- Si5GeSn4 in I-4m2, at 8 GPa: PBEsol (remark: doubtful: the gap is so narrow that the bands may be crossed or inverted) calculated band-gap energy 0.07 eV
- zinc blende mercuric telluride: SOGGA11 volume 38.8 Å³ per atom; vs measured: volume = 33.85 Å³/atom (diffraction)